| Formula | Space group | Theory | Remark | ΔEf [eV per atom] | lab value |
|---|---|---|---|---|---|
| AgCu2I4 | P-42m | GGA-PBEsol | - | -0.34 | - |
| Mo3Rh4Co intermetallic | Cmm2 | vdW-DF-cx | doubtful: it includes the strain energy of another functional's geometry | -0.05 | - |
| chromium tantalum hafnium carbide (Cr2TaHfC4) | P2/m | GGA-PBEsol | not the ground state | -0.31 | - |
| Ag2HgSnSSe3 | Cm | GGA-PBEsol | - | -0.22 | - |
| La2RhPdB2N2 | C222 | r²SCAN | - | -1.19 | - |
| gadolinium nickel lead germanide (Gd2Ni8PbGe) | Immm | PET-OMat-S (machine-learned potential) | - | -0.33 | - |
| GaAl6BN8 | P3m1 | PET-OMat-S (machine-learned potential) | - | -1.18 | - |
| tungsten niobium telluride (WNbTe4) | Cmm2 | rev-vdW-DF2 | - | -0.23 | - |
| W2SSeTe2 | P3m1 | r2SCAN+rVV10 | - | -0.37 | - |
| Fe2Rh3Ge | P-3m1 | GGA-PBEsol | - | -0.21 | - |
| FeCo4Pt6Rh | Pmm2 | HSE | doubtful | -0.45 | - |
| Cd2BiSbO6 | R-3 | r²SCAN | - | -1.42 | - |
| cadmium tin zinc oxide (Cd2Sn3ZnO6) | P4mm | DFT-LDA | doubtful: it includes the strain energy of another functional's geometry | -1.40 | - |
| cobalt rhodium bismuth phosphide (CoRh3Bi4P4) | P1 | AM05 | doubtful: it includes the strain energy of another functional's geometry | -0.36 | - |
| Nb6MoPd | I4/mmm | GGA-PBEsol | - | -0.09 | - |
| BaCuF6 | R-3m | r²SCAN | doubtful: it includes the strain energy of another functional's geometry | -2.45 | - |
| FeCo intermetallic | Pnma | optB88-vdW | doubtful: it includes the strain energy of another functional's geometry | 0.09 | - |
| BaMgAg2As2O8 | P-3 | GGA-PBEsol | - | -1.62 | - |
| C40 TaGe2 | - | r²SCAN | - | -0.19 | - |
| BaMgAu intermetallic | P4/nmm | GGA-PBEsol | - | -0.54 | - |
| TiPdAu intermetallic | I4mm | SOGGA | - | -0.62 | - |
| B2Al6N4Sb3As | Cm | GGA-PBEsol | - | -0.04 | - |
| Pt2Sn intermetallic | P63/mmc | RPA@r2SCAN | - | -0.41 | - |
| Pt2CuAgGa4 | Pm | r²SCAN | - | -0.35 | - |
| Mo5Cr3 intermetallic | P4/mmm | GGA-PBEsol | - | 0.07 | - |
| calcium silver aluminum germanide (CaAgAl4Ge2) | R-3m | PET-OMat-S (machine-learned potential) | - | -0.24 | - |
| LaSeCl | Pmmn | rev-vdW-DF2 | - | -2.25 | - |
| MgPtPd2 intermetallic | P4/mmm | PET-OMat-S (machine-learned potential) | - | -0.52 | - |
| La4Pb3 intermetallic | R-3 | optB88-vdW | - | -0.59 | La4Pb3 (I-43d): formation enthalpy -489 kJ/mol (give or take 0.022, at 300 K, by direct isoperibol calorimetry) |
| VNb2CN2 | P-3m1 | MACE-MPA-0 (machine-learned potential) | - | -0.83 | - |
| ordered Sn0.875Si0.125 | P-4m2 | TM | - | 0.06 | - |
| cobalt aluminum chloride (CoAlCl6) | C2/c | rev-vdW-DF2 | - | -1.26 | - |